## Ni4Ta2O9 (space group P-3c1)
r²SCAN+U shifted to the HSE06 gap results
refractive index at long wavelengths: 2.12
electronic permittivity: 4.48
refractive index at 589 nm: 2.17
birefringence at long wavelengths: 0.051
birefringence at 589 nm: 0.056
Abbe number: 31

## Sc(NH3)2Br3 (space group P-1)
r²SCAN+rVV10 results
volume: 15.0 Å³/atom
observed: volume = 15.60 Å³/atom (293 K, diffraction)

## La6N3SeS2 (space group C2/m)
r²SCAN results
bulk modulus: 100 GPa

## KPu2F6 (space group I4/mmm)
r²SCAN+U results
states at the Fermi level per eV per atom of its element (Pu 6d): 0.034
states at the Fermi level per eV per atom of its element (Pu 5f): 3.00
states at the Fermi level per eV per atom of its element (F 2p): 0.018